DFT results

Compound & Space group & Method & Result & measured \\
\hline
BaFe2Se3 & Pnma & DFT-PBE & longitudinal velocity of sound 3.07 km s⁻¹; transverse sound velocity 1.67 km s⁻¹; θ$_D$ 187 K & Debye temperature = 205 K (orthorhombic, double chains of edge-sharing FeSe4 tetrahedra, single crystal, calorimetric, heat capacity) \\
hexagonal V$_2$CAs & No. 194 & PBE+D3 & lattice constant a 3.067 Å; c-axis lattice parameter 11.284 Å & a = 3.11, c = 11.3 Å (MAX phase) \\
CaWO4 & I41/a & LAK & single-crystal elastic constant C33 140 GPa; single-crystal elastic constant C44 37.4 GPa; single-crystal elastic constant C66 47.3 GPa & C33 = 128 GPa (single crystal, 293 K), C44 = 34 GPa (single crystal, 293 K), C66 = 44.9 GPa (single crystal, 293 K) \\
pyrite-type silicon diphosphide & - & RPBE & theoretical bandgap 0.00 eV & SiP2 (phase not stated): band gap = 2.0 eV \\
thio-LISICON Li$_4$GeS$_4$ & - & vdW-DF3-opt2 & lattice constant a 13.996 Å; lattice constant b 7.697 Å; c-axis lattice parameter 6.131 Å & a = 14.034, b = 7.755, c = 6.15 Å (diffraction, on the paper's own axes) \\
AlB2-type vanadium diboride & - & B3LYP & single-crystal elastic constant C33 534 GPa; single-crystal elastic constant C44 214 GPa; single-crystal elastic constant C66 293 GPa & - \\
spinel iron chromite & - & PBE+U & ΔH$_f$ -2.17 eV/atom & formation enthalpy = -1444.7 kJ/mol (chromite, 298 K) \\
cubic ammonium chloride (NH$_4$Cl) & No. 215 & PBE+D3 & shear modulus (isotropic average) 15.0 GPa; aggregate Young's modulus 38.0 GPa; orientation-averaged Poisson's ratio 0.266; single-crystal elastic constant C11 48.4 GPa; single-crystal elastic constant C12 16.5 GPa; single-crystal elastic constant C13 16.5 GPa & - \\